{"formula": "Hf3S4Se2", "sg": "C2/m", "case": "freestanding sheet, 1 layer", "xc": "rev-vdW-DF2", "E_vac − E_CBM [eV]": 5.23}
{"formula": "AuSe", "sg": "C2/m", "case": "(010) surface, 3.7 Å film", "xc": "LDA", "work function [eV]": 4.43}
{"formula": "CsCNS", "case": "(100) thin film, about 8 Å thick, with Se for the outermost S", "xc": "HSE06@PBE", "computed energy gap [eV]": 4.70}
{"formula": "SnHfSiO6", "sg": "P2", "xc": "PBE", "average electron effective mass [m_0]": 0.80}
{"formula": "Sb4SSe2Te3", "sg": "Cm", "case": "sheet, 2 layers", "xc": "PBE+D3", "energy of cleavage [J m⁻²]": 0.37}
{"formula": "(100)-oriented NiCoHfSi2 surface", "sg": "I-4m2", "case": "5.5 Å film", "xc": "PBEsol", "work function [eV]": 4.66}
{"formula": "(11-20)-oriented WC-type niobium nitride surface", "sg": "P-6m2", "case": "8.9 Å film", "measured": "NbN (phase not stated): work function = 3.92 eV", "xc": "r2SCAN", "work function [eV]": 4.16}
{"formula": "CuMgSb", "sg": "I-4m2", "case": "under -1.5% of biaxial strain in the (001) plane", "xc": "PBEsol", "unit cell dimension a [Å]": 4.295, "c [Å]": 6.250}
{"formula": "PtK2C2", "case": "(11-20) thin film, about 10 Å thick (on the ordered crystal's own axes), with Na for the outermost K", "xc": "HSE06@PBE", "VBM depth below vacuum [eV]": 3.84}
{"formula": "Y4P2Se2S", "sg": "P-42m", "xc": "PBEsol", "remark": "doubtful: it includes the strain energy of another functional's geometry", "heat of formation [eV/atom]": -1.23}
{"formula": "(10-10)-oriented hexagonal palladium silicide surface", "case": "11.2 Å film", "xc": "PBEsol", "density of electronic states g(E) within roughly 0.2 eV on either side of the Fermi level [states/eV per atom]": 0.269}
{"formula": "coesite (silica)", "case": "Al(Si) defect (site 1 of 2), 1 in 8", "xc": "PBEsol", "substitutional energy [eV]": 2.50}
{"formula": "zincblende indium antimonide", "sg": "F-43m", "measured": "volume = 33.98 Å³/atom (diffraction)", "xc": "r2SCAN", "volume [Å³/atom]": 35.3}
{"formula": "ZnCdSSe", "sg": "P3m1", "measured": "Cd0.5Zn0.5S0.5Se0.5 (wurtzite, P63mc): band gap = 2.43 eV (film, 300 K, optical transmission)", "xc": "HSE06", "computed largest gap near EF [eV]": 1.688, "computed energy of the lowest unoccupied state relative to the highest occupied state [eV]": 1.688}
{"formula": "SiGe5C4", "sg": "Cm", "xc": "PBE", "density of electronic states g(E) within roughly 0.4 eV on either side of the Fermi level [states/eV per atom]": 0.200}
{"formula": "NaYbS2", "sg": "R-3m", "case": "(11-20) surface, 7.7 Å film", "xc": "HSE06", "remark": "4f levels left out", "E_vac − E_CBM [eV]": 2.15}
{"formula": "(100)-oriented TaVSe4 surface", "sg": "Cmmm", "case": "8.7 Å film", "xc": "PET-OMat-S (machine-learned potential)", "specific surface energy [J m⁻²]": 0.22}
{"formula": "Mo2W", "case": "(110) thin film, about 9 Å thick", "xc": "LDA", "density of electronic states g(E) within roughly 0.2 eV on either side of the Fermi level [states/eV per atom]": 0.848}
{"formula": "L12 AuPd3", "xc": "rev-vdW-DF2", "volume [Å³/atom]": 15.6}
{"formula": "(001)-oriented ordered NiGe0.5Si0.5 surface", "sg": "P2_1", "case": "9.2 Å film", "xc": "PBE", "work function [eV]": 4.43}
{"formula": "FeSi-type OsSi", "sg": "P213", "measured": "band gap = 0.34 eV (direct)", "xc": "HSEsol", "computed minimum direct band gap [eV]": 1.186}
{"formula": "Nb5CN4", "sg": "I4/m", "xc": "r2SCAN", "density of electronic states g(E) within roughly 0.2 eV on either side of the Fermi level [states/eV per atom]": 0.364}
{"formula": "In5As3Sb2", "sg": "R3m", "case": "(11-20) surface, 4.4 Å film", "xc": "MACE-MPA-0+D3(BJ) (machine-learned potential)", "specific surface energy [J m⁻²]": 0.53}
{"formula": "magnesium metasilicate (MgSiO3)", "sg": "C2/m", "case": "(001)-oriented surface, 11.1 Å film", "xc": "PBE", "E_vac − E_CBM [eV]": 3.47}
{"formula": "Sn3GeO8", "sg": "P2/m", "xc": "PBE+D3(BJ)", "computed largest gap near EF [eV]": 0.393, "computed energy of the lowest unoccupied state relative to the highest occupied state [eV]": 0.393}
{"formula": "vanadium dioxide(R)", "case": "(100)-oriented surface, 11.5 Å film", "measured": "VO2 (P21/c): work function = 4.81 eV", "xc": "PBE", "work function [eV]": 5.78}
{"formula": "(110)-oriented zincblende gallium nitride surface", "case": "9.5 Å film", "measured": "bulk GaN (zincblende, F-43m): band gap = 3.23 eV (direct, modulated photoreflectance)", "xc": "PBEsol+D3(BJ)", "computed minimum direct band gap [eV]": 1.744}
{"formula": "Al3GaZn2O8", "sg": "R-3m", "case": "neutral Zn(Al) defect, 28-atom cell", "xc": "HSE06", "computed largest gap near EF [eV]": 3.798, "computed energy of the lowest unoccupied state relative to the highest occupied state [eV]": 0.205, "net spin magnetic moment per cell [Bohr magnetons]": 1, "maximum local spin moment [Bohr magnetons]": 0.174}
{"formula": "(100)-oriented TaNO surface", "sg": "C2/m", "case": "12.4 Å film", "xc": "rSCAN", "E_vac − E_CBM [eV]": 4.61}
{"formula": "Nb3CN2", "sg": "R32", "case": "neutral C(N) defect, 24-atom cell, from the pure elements", "xc": "LDA", "formation energy E_f [eV]": 2.78}
{"formula": "(11-20)-oriented AlGa2As3 surface", "sg": "P3m1", "case": "6.1 Å film", "xc": "PBEsol", "VBM depth below vacuum [eV]": 5.17}
{"formula": "(11-20)-oriented Sn2CuAu surface", "sg": "P-3m1", "case": "6.5 Å film", "xc": "PBE", "density of electronic states g(E) within roughly 0.2 eV on either side of the Fermi level [states/eV per atom]": 0.636}